DFT results

r2SCAN+rVV10 predicts that CaBi2O4 (C2/m) has a volume of 16.9 Å³/atom.

r2SCAN gives LaMg3H8 (Pm-3m) a volume of 10.6 Å³/atom.

r2SCAN gives Hf4AlC3 (P63/mmc) a volume of 14.6 Å³/atom.

HSE06 gives Mg2Cr3O8 (P63mc) a volume of 10.3 Å³/atom.

r2SCAN predicts that K2PtAs2 (Cmcm) has a volume of 28.1 Å³/atom.

r2SCAN+U predicts that Cu3(AsO4)2 (P-1) has a volume of 11.8 Å³/atom. Experiment gives Cu3(AsO4)2 (P21/c) a volume of 11.89 Å³/atom (diffraction).

r2SCAN+rVV10 gives LaSb3Te6 (P21/m) a volume of 34.4 Å³/atom.

vdW-DF-cx gives Hf5Te4 (I4/m) a volume of 23.4 Å³/atom.

r2SCAN gives ZrNiGe (Pnma) a volume of 15.5 Å³/atom.

r2SCAN+rVV10 predicts that aluminium thiophosphate (AlPS4) (P-42c) has a volume of 24.0 Å³/atom. As measured, AlPS4 (P222) has a volume of 23.99 Å³/atom (diffraction).

r2SCAN+U predicts that Ca3CoMnO6 (C2/c) has a volume of 11.5 Å³/atom. As measured, Ca3CoMnO6 (R-3c) has a volume of 11.58 Å³/atom (diffraction).

r2SCAN gives Nb10C7 (C2/m) a volume of 13.0 Å³/atom.